Computed values

Formula & Space group & expt. & Theory & Remark & E_form [eV/atom] \\
\hline
CrB-type HfAl & - & formation enthalpy = -79.79 kJ/mol, or -0.4135 eV/atom (direct synthesis calorimetry) & PET-OMat-S (machine-learned potential) & - & -0.39 \\
Li2CdSn & No. 187 & - & GGA-PBEsol & - & 0.03 \\
CuCo & No. 164 & - & PET-OMat-S (machine-learned potential) & - & 0.06 \\
ordered Sn1.5Ge1.5N4 & No. 174 & - & SevenNet-l3i5 (machine-learned potential) & - & 0.12 \\
SrAl2TiO6 & R32 & - & GGA-PBEsol & - & -2.93 \\
KYCo2O6 & No. 123 & - & AM05 & doubtful: it includes the strain energy of another functional's geometry & -1.65 \\
lithium aluminum telluride & No. 160 & - & GGA-PBE & - & -0.62 \\
YScN2 & No. 8 & - & PET-MAD-S 1.6 (machine-learned potential) & - & -2.05 \\
CoSi & P63/mmc & CoSi (P213): formation enthalpy = -100 kJ/mol (298 K) & GGA-PBEsol & - & -0.46 \\
RhNiAl2 & No. 123 & - & GGA-PBE & - & -0.85 \\
PbHgSTe & No. 160 & - & PET-OMAD-S (machine-learned potential) & - & -0.13 \\
LaPb2TaO6 & P4/mmm & - & GGA-PBE & - & -1.98 \\
Ti5NbN6 & No. 164 & - & rev-vdW-DF2 & doubtful: it includes the strain energy of another functional's geometry & -1.88 \\
Pb8Cd2S5Te5 & No. 8 & - & revPBE & doubtful: it includes the strain energy of another functional's geometry & -0.42 \\
CaHfH6 & No. 166 & - & r²SCAN & - & -0.35 \\
RuSi2 & No. 139 & RuSi2 (phase not stated): formation enthalpy = -16 kcal/mol (298 K) & GGA-PBEsol & - & -0.32 \\